Calculated properties

compound & symmetry & system & experimental value & theory & result \\
\hline
WNi$_{5}$Al$_{4}$ & #123 & -3% biaxial strain in the (001) plane & - & HSE06 & calculated bandgap energy 0.00 eV \\
rock salt lead telluride & #225 & - & shear modulus 23.1 GPa, Young's modulus 56.9 GPa, C11 105.3 GPa (rock salt, 300 K), C12 7.64 GPa (single crystal, 303.2 K), C44 13.43 GPa (single crystal, 303.2 K) & r2SCAN+rVV10 & VRH shear modulus G 27.32 GPa; VRH-averaged elastic modulus E 68.06 GPa; elastic stiffness c11 123.3 GPa; elastic stiffness c12 5.21 GPa; elastic stiffness c44 15.35 GPa \\
In$_{3}$N$_{2}$Sb & #157 & +2% uniaxial strain along [0001], other dimensions held & - & HSE06 & density of electronic states g(E) within roughly 0.4 eV on either side of the Fermi level 0.163 states/eV per atom \\
Mg$_{2}$Zn$_{3}$S$_{3}$Te$_{2}$ & #160 & - & - & HSE06 & calculated bandgap energy 1.56 eV \\